DFT results

Formula & Space group & System & Theory & Remark & Result & measured \\
\hline
scandium orthoaluminate & R3c & - & DFT (LDA) & - & lattice constant a 5.025 Å; lattice constant c 13.02 Å; density 4.198 g/cm³; mean distance to the nearest neighbour 1.897 Å; shortest distance between two atoms 1.862 Å & ScAlO3 (perovskite, Pnma): density = 4.28 g/cm³ \\
AuGa & Pnma & - & DFT-PBEsol & - & lattice constant a 6.077 Å; lattice constant b 3.642 Å; lattice constant c 6.341 Å; density 12.62 g/cm³; mean distance to the nearest neighbour 2.613 Å; shortest distance between two atoms 2.613 Å & a = 6.267, b = 3.421, c = 6.397 Å (diffraction, on the paper's own axes) \\
cobaltosic oxide & I41/amd & - & DFT-PBEsol & - & lattice constant a 5.643 Å; lattice constant c 7.984 Å & - \\
wurtzite InN & P63mc & S substituting for N, 12.5% S & DFT-PBEsol & - & lattice constant a 3.610 Å; lattice constant c 5.894 Å; mean distance from the doped site to its 4 nearest neighbours 2.483 Å; change in volume per atom 7.544 % & - \\
Nb2AlC MAX phase & - & - & DFT-r2SCAN & - & lattice constant a 3.104 Å; lattice constant c 13.95 Å & a = 3.1, c = 13.8 Å (MAX phase) \\
bismuth(V) fluoride & I4/m & substitutional Ir impurity at the Bi site, 1 in 4 & PBE+D3(BJ) & - & lattice constant a 6.610 Å; lattice constant c 4.282 Å; mean distance from the doped site to its 6 nearest neighbours 1.899 Å; change in volume per atom -1.635 % & - \\
LiAc4HgGe2 & R-3m & - & DFT-r2SCAN & - & lattice constant a 5.588 Å; lattice constant c 27.54 Å & - \\
W3MoO12 & Pmm2 & substitutional Nb impurity at the W site (site 1 of 2), 1 in 6 & DFT-PBE & - & lattice constant a 5.370 Å; lattice constant b 10.73 Å; lattice constant c 4.044 Å; mean distance from the doped site to its 5 nearest neighbours 1.940 Å; change in volume per atom 1.202 % & - \\
ScIn3 & - & slab model of the (111) surface, about 13 Å thick & DFT-PBEsol & - & lattice constant a 6.298 Å; mean distance to the nearest neighbour 3.072 Å; height between the outermost atoms 10.69 Å & - \\
stannite-type Cu2HgGeS4 & - & under +1.5% of biaxial strain in the (001) plane & DFT-PBEsol & - & lattice constant a 5.539 Å; lattice constant c 10.25 Å & unstrained Cu2HgGeS4 (stannite, I-42m): a = 5.49, c = 10.55 Å (300 K) \\
Si4GeC3 & P-43m & substitutional As impurity at the Ge site, 1 in 4 & DFT-r2SCAN & - & lattice constant a 4.650 Å; mean distance from the doped site to its 4 nearest neighbours 2.239 Å; change in volume per atom -0.633 % & - \\
HfZr2TiO8 & I-4 & - & DFT-r2SCAN & - & lattice constant a 5.031 Å; lattice constant c 10.45 Å; density 6.741 g/cm³; mean distance to the nearest neighbour 1.975 Å; mean distance from Zr to its 4 nearest neighbours 2.124 Å & - \\
wurtzite zinc monoselenide & P63mc & substitutional As impurity at the Se site, under +0.75% of biaxial strain in the (0001) plane, 1 in 18 & DFT-PBEsol & - & lattice constant a 4.009 Å; lattice constant c 6.523 Å; mean distance from the doped site to its 4 nearest neighbours 2.395 Å; change in volume per atom 0.199 % & - \\
MgCd2ZnSe4 & Amm2 & Na substituting for Mg, 1 in 4 & DFT-r2SCAN & - & lattice constant a 4.232 Å; lattice constant b 8.433 Å; lattice constant c 12.04 Å; mean distance from the doped site to its 4 nearest neighbours 2.720 Å; change in volume per atom 1.132 % & - \\
Hg3Se2Te & Imm2 & - & DFT-PBE & - & lattice constant a 4.532 Å; lattice constant b 13.58 Å; lattice constant c 6.385 Å; density 7.497 g/cm³; mean distance to the nearest neighbour 2.742 Å; shortest distance between two atoms 2.721 Å & - \\
SnGe & P3m1 & substitutional Bi impurity at the Sn site (site 3 of 4), 6.25% Bi & DFT-PBEsol & - & lattice constant a 4.341 Å; lattice constant c 14.23 Å; mean distance from the doped site to its 4 nearest neighbours 2.823 Å; change in volume per atom 1.209 % & - \\
Si2GeN4 & P1 & - & DFT-r2SCAN & - & lattice constant a 5.723 Å; lattice constant b 7.881 Å; lattice constant c 7.914 Å & - \\
TiMoN2 & P-3m1 & substitutional Hf impurity at the Ti site, 1 in 9 & DFT-PBEsol & - & lattice constant a 2.845 Å; lattice constant c 5.558 Å; mean distance from the doped site to its 6 nearest neighbours 2.167 Å; change in volume per atom 1.337 % & - \\
MnBi2Se4 & P-1 & substitutional Pb impurity at the Bi site (7-fold site), 1 in 8 & DFT-r2SCAN & not the ground state & lattice constant a 4.084 Å; lattice constant b 6.917 Å; lattice constant c 14.17 Å; mean distance from the doped site to its 7 nearest neighbours 3.174 Å; change in volume per atom -0.815 % & - \\
PtTe2 & P-3m1 & As substituting for Te, 1 in 18 & r²SCAN+D3(BJ) & - & lattice constant a 4.025 Å; lattice constant c 5.242 Å; mean distance from the doped site to its 3 nearest neighbours 2.571 Å; change in volume per atom -1.517 % & - \\
AlB2-type scandium diboride & - & - & DFT-PBEsol & - & lattice constant a 3.129 Å; lattice constant c 3.487 Å; density 3.739 g/cm³; mean distance to the nearest neighbour 2.041 Å; shortest distance between two atoms 1.806 Å & a = 3.15, c = 3.52 Å (diffraction), density = 3.67 g/cm³ (hexagonal, theoretical density) \\
TaNbAsP & Pc & substitutional O impurity at the As site, 12.5% O & DFT-r2SCAN & - & lattice constant a 4.767 Å; lattice constant b 4.757 Å; lattice constant c 6.226 Å; mean distance from the doped site to its 6 nearest neighbours 2.477 Å; change in volume per atom -2.059 % & - \\
Ga2TeSe & R3m & - & PBE+D3(BJ) & - & lattice constant a 3.938 Å; lattice constant c 24.27 Å; density 5.287 g/cm³; mean distance to the nearest neighbour 2.513 Å; mean spacing of the layers 8.091 Å & - \\
Hf4N3 & R3m & - & DFT-PBE & - & lattice constant a 3.197 Å; lattice constant c 31.77 Å; density 13.39 g/cm³; mean distance to the nearest neighbour 2.255 Å; shortest distance between two atoms 2.225 Å & - \\
NbMo3S4Se4 & Pm & Sb substituting for Se (site 1 of 4), 12.5% Sb & r²SCAN+D3(BJ) & - & lattice constant a 5.675 Å; lattice constant b 3.231 Å; lattice constant c 12.97 Å; mean distance from the doped site to its 3 nearest neighbours 2.858 Å; change in volume per atom 1.427 % & - \\
chromium tetraboride & Immm & - & DFT-PBEsol & - & lattice constant a 2.830 Å; lattice constant b 4.713 Å; lattice constant c 5.467 Å; density 4.338 g/cm³; mean distance to the nearest neighbour 1.796 Å; shortest distance between two atoms 1.724 Å & a = 2.866, b = 4.744, c = 5.477 Å (diffraction, on the paper's own axes); CrB4 (orthorhombic, Pnnm): density = 4.25 g/cm³ \\
HfV2H4 & I41/a & - & DFT-r2SCAN & - & lattice constant a 5.390 Å; lattice constant c 7.790 Å; density 8.346 g/cm³; mean distance to the nearest neighbour 1.822 Å; mean distance from Hf to its 8 nearest neighbours 2.027 Å & - \\
VCr & Pm-3m & substitutional Ni impurity at the Cr site, 1 in 16 & DFT-PBEsol & - & lattice constant a 2.876 Å; mean distance from the doped site to its 8 nearest neighbours 2.513 Å; change in volume per atom -0.139 % & - \\
NbNiSi & F-43m & substitutional Co impurity at the Ni site, 25% Co & DFT (LDA) & - & lattice constant a 5.569 Å; mean distance from the doped site to its 8 nearest neighbours 2.399 Å; change in volume per atom -0.513 % & - \\
Co3Zn2O8 & P63mc & substitutional Cu impurity at the Zn site (4-fold site), 1 in 4 & DFT-r2SCAN & - & lattice constant a 5.632 Å; lattice constant c 9.230 Å; mean distance from the doped site to its 4 nearest neighbours 1.910 Å; change in volume per atom -0.506 % & - \\
ScIn2GaO6 & R3 & substitutional Pb impurity at the Ga site, 1 in 4 & DFT-PBE & - & lattice constant a 5.452 Å; lattice constant c 14.57 Å; mean distance from the doped site to its 6 nearest neighbours 2.324 Å; change in volume per atom 3.481 % & - \\
YIn3N4 & Pm-3m & substitutional C impurity at the N site (next to 4 In and 2 Y), 1 in 16 & DFT-r2SCAN & - & lattice constant a 4.742 Å; mean distance from the doped site to its 6 nearest neighbours 2.376 Å; change in volume per atom 0.621 % & - \\